formula & symmetry & case & method & remark & result & lab value \\
\hline
kotulskite (palladium monotelluride) & - & - & r²SCAN & - & lowest optical phonon at the zone centre (negative if imaginary) 74.11 cm⁻¹; resistivity from phonons at 300 K (in the basal plane) 31.96 μΩ cm; resistivity from phonons at 300 K (along c) 20.92 μΩ cm; electron-phonon coupling constant λ 0.744; electrons' mean free path at 300 K 4.831 nm & resistivity 61.7 μΩ cm (NiAs-type hexagonal, single crystal, 300 K, four-probe resistivity), electron–phonon coupling constant 0.7 (polycrystal, by McMillan's formula, McMillan formula from Tc and a Debye temperature of 200 K) \\
CsCl-type AgCd & - & +2.4% uniaxial strain parallel to [111] & r²SCAN & doubtful & energy relative to the unstrained cell 2.594 meV/atom & - \\
ScAg$_2$Al & Fm$\bar{3}$m, cubic & - & PET-OMAD-S (machine-learned potential) & - & shear modulus (Hill average) 29.19 GPa; Young's modulus (Hill average) 79.60 GPa; elastic constant C11 112.9 GPa; elastic constant C12 89.22 GPa; elastic constant C44 52.50 GPa; Poisson's ratio (Hill average) 0.363 & - \\
2H-zinc(II) selenide & - & - & Stillinger-Weber (force field) & - & bulk modulus 63 GPa & ZnSe (zincblende, F-43m): bulk modulus 62 GPa (ultrasonic) \\
KZnAs & P6$_3$/mmc, hexagonal & +1.5% uniaxial strain parallel to [0001] & GGA-PBEsol & - & lowest optical phonon at the zone centre (negative if imaginary) 41.63 cm⁻¹; mean lattice thermal conductivity at 300 K 2.802 W/(m K); lattice thermal conductivity across the c axis at 300 K 3.710 W/(m K); lattice thermal conductivity along the c axis at 300 K 0.985 W/(m K); mean lattice thermal conductivity at 300 K with a single isotope of each element 2.832 W/(m K) & - \\
LuTiRu2 & Fm-3m & - & vdW-DF & - & density of states within about 0.4 eV of the Fermi level 0.526 states/eV per atom & - \\
TiAgGa2 & I-4m2 & - & GGA-PBE & - & density of states within about 0.2 eV of the Fermi level 0.744 states/eV per atom; mean Fermi velocity 3.983 10⁵ m/s & - \\
Ga2AlP3 & I-4m2 & - & GFN1-xTB (tight binding) & - & lowest optical phonon at the zone centre (negative if imaginary) 87.36 cm⁻¹ & - \\
HgZnS$_2$ & P3m1, trigonal & - & GGA-PBEsol & without LO-TO splitting & top optical phonon 325 cm⁻¹ & - \\
lanthanum aluminum germanide & I4$_1$md, tetragonal & under 1 GPa & GGA-PBEsol & - & theoretical band gap 0.00 eV & LaAlGe (I41md) at ambient pressure: band gap 0 eV (a metal, no gap) \\
potassium hexafluoronickelate & Fm$\bar{3}$m, cubic & at the lattice parameters of K$_2$SiF$_6$ & r²SCAN & - & mean distance to the nearest neighbour 2.019 Å; mean distance from the Ni site to its 6 nearest neighbours 1.784 Å & - \\
Ru$_2$IrNi & P3m1, trigonal & - & GGA-PBEsol & - & energy of formation 0.03 eV per atom & - \\
SiGe & P$\bar{6}$m2, hexagonal & biaxial ε$_∥$ = -3.6%, (10$\bar{1}$0) plane & GGA-PBEsol & - & shear modulus (Hill average) 49.67 GPa; Young's modulus (Hill average) 128.0 GPa; energy relative to the unstrained cell 34.00 meV/atom; mean in-plane stress, positive in tension -7.300 GPa; Poisson's ratio (Hill average) 0.289; longitudinal speed of sound in a polycrystal 6.343 km/s & - \\
hexagonal lithium iodide & - & - & GGA-PBEsol & - & volume 32.2 Å³ per atom & LiI (Fm-3m): volume 27.00 Å³/atom (diffraction) \\
CuAl3 & Cmmm & - & LDA & - & density of states within about 0.2 eV of the Fermi level 0.346 states/eV per atom; mean Fermi velocity 10.45 10⁵ m/s & - \\
TiTaMo$_2$ & Fm$\bar{3}$m, cubic & - & GGA-PBEsol & - & density of states within about 0.2 eV of the Fermi level 1.154 states/eV per atom; mean Fermi velocity 5.026 10⁵ m/s; Drude plasma energy (mean over directions) 7.907 eV; resistivity times mean free path, ρλ (mean over directions) 4.977 10⁻¹⁶ Ω m² & - \\
GeSi$_3$ & P3m1, trigonal & - & SCAN & - & hole mass (harmonic mean over directions) 0.218 m_e & - \\
SrPd5 & P6/mmm & - & PET-OMAD-S (machine-learned potential) & - & elastic constant C44 58.87 GPa; Poisson's ratio (Hill average) 0.311; longitudinal speed of sound in a polycrystal 4.571 km/s; transverse speed of sound in a polycrystal 2.393 km/s; elastic Debye temperature 303.7 K & - \\
cadmium telluride & - & ε$_{biax}$ = +1.5% in the (001) plane, all other strains zero & mBJ & - & hole mass (harmonic mean over directions) 0.300 m_e & unstrained CdTe (zincblende, F-43m): hole mass 0.66 m_e \\
zinc-blende BP & F-43m & -4.5% biaxial strain in the (111) plane, other dimensions held & r²SCAN & - & mean electron mass 0.34 electron masses & unstrained BP (zincblende, F-43m): electron mass 0.67 m_e (300 K) \\
SnSi$_3$ & Fmm2, orthorhombic & - & MACE-MPA-0 (machine-learned potential) & - & energy of formation 0.19 eV per atom & - \\
ZrTi$_3$N$_4$ & Pm$\bar{3}$m, cubic & - & GGA-PBEsol & - & electron-phonon coupling constant λ 0.773; electrons' mean free path at 300 K 3.571 nm & - \\
TiTaNb$_2$C$_4$ & I$\bar{4}$m2, tetragonal & - & r²SCAN & - & energy of formation -0.83 eV per atom & - \\
wurtzite magnesia & P6$_3$mc, hexagonal & at the lattice parameters of ZnO & GW (G0W0@PBEsol) & - & theoretical band gap 5.96 eV & unstrained MgO (magnesia, Fm-3m): band gap 7.8 eV \\
MgTiB4 & Pmmm & - & PET-OMAD-S (machine-learned potential) & - & bulk modulus 175 GPa & - \\
PdAuInSb & P3m1, trigonal & - & GGA-PBE & - & energy of formation -0.32 eV per atom & - \\
L12 TiPd$_3$ & - & -0.8% uniaxial strain parallel to [001] & vdW-DF-cx & - & mean Fermi velocity 2.531 10⁵ m/s; energy relative to the unstrained cell 0.554 meV/atom; uniaxial stress, positive in tension -1.558 GPa & - \\
ZnO & F-43m & at 5 GPa & WC & - & hole mass (harmonic mean over directions) 0.362 m_e & ZnO (wurtzite, P63mc) at ambient pressure: hole mass 0.59 m_e (single value) \\
TlCl & Fm-3m & - & WC & - & theoretical band gap 2.11 eV & TlCl (Pm-3m): band gap 3.2 eV (single crystal, luminescence excitation spectra) \\
NaO$_3$Br & R3m, rhombohedral & - & GGA-PBEsol & doubtful: the cell is unstable against strain in DFT & elastic constant C11 35.83 GPa; elastic constant C12 26.18 GPa; elastic constant C13 7.12 GPa; elastic constant C33 33.37 GPa; elastic constant C44 -2.50 GPa & - \\
ScAgS$_2$ & P3m1, trigonal & - & GGA-PBEsol & - & hole mass (harmonic mean over directions) 0.436 m_e; shear modulus (Hill average) 21.64 GPa; Young's modulus (Hill average) 59.57 GPa; elastic constant C11 115.0 GPa; elastic constant C12 53.78 GPa & - \\
rock salt lead(II) selenide & Fm$\bar{3}$m, cubic & biaxial ε$_∥$ = -1%, (111) plane & GFN1-xTB (tight binding) & - & volume 25.8 Å³ per atom & unstrained PbSe (Fm-3m): volume 28.67 Å³/atom (298 K, diffraction) \\